[PBE] alpha-Fe: single-crystal elastic constant C12 = 150.7 GPa, single-crystal elastic constant C44 = 105.6 GPa, maximum site-projected spin moment = 2.206 Bohr magnetons; vs experiment: C12 136 GPa (bcc, single crystal, 298 K), C44 117 GPa (single crystal, 298 K), ordered moment 2.2 μB (bcc, for Fe, 0 K, neutron diffraction)
[PBE] Ni: single-crystal elastic constant C12 = 158.8 GPa, single-crystal elastic constant C44 = 128.6 GPa, maximum site-projected spin moment = 0.627 Bohr magnetons, VRH Poisson's ratio = 0.296, longitudinal sound velocity vl (polycrystalline) = 5.989 km s⁻¹, transverse elastic wave velocity in the polycrystal = 3.225 km s⁻¹; vs experiment: C12 147.3 GPa (single crystal, 293 K, adiabatic), C44 123.5 GPa (fcc, single crystal, 300 K, adiabatic), ordered moment 0.6 μB (fcc, for Ni, 0 K, neutron diffraction), Poisson's ratio 0.306 (hard temper), longitudinal speed of sound 6.04 km/s (polycrystal, 295 K), transverse speed of sound 2.972 km/s (commercially pure)
[PBEsol] β-Co: single-crystal elastic constant C12 = 194.9 GPa, single-crystal elastic constant C44 = 164.1 GPa, maximum site-projected spin moment = 1.584 Bohr magnetons, VRH Poisson's ratio = 0.293, longitudinal sound velocity vl (polycrystalline) = 6.463 km s⁻¹, transverse elastic wave velocity in the polycrystal = 3.497 km s⁻¹; vs experiment: C12 160 GPa (298 K), C44 92 GPa (298 K), Poisson's ratio 0.337 (β (fcc), 298 K); Co (P63/mmc): longitudinal speed of sound 5.73 km/s (polycrystal); Co (cubic close-packed (fcc), nanocrystalline, Fm-3m): ordered moment 1.8 μB (film, 21.6 nm, for Co, 300 K, SQUID magnetometry); Co (hcp, P63/mmc): transverse speed of sound 3037 m/s (polycrystal)
[revPBE] tetragonal C2 Cr1 Mo1 (P4/mmm): single-crystal elastic constant C12 = 214.6 GPa, single-crystal elastic constant C13 = 120.5 GPa, single-crystal elastic constant C33 = 654.5 GPa, single-crystal elastic constant C44 = 109.4 GPa, maximum site-projected spin moment = 1.789 Bohr magnetons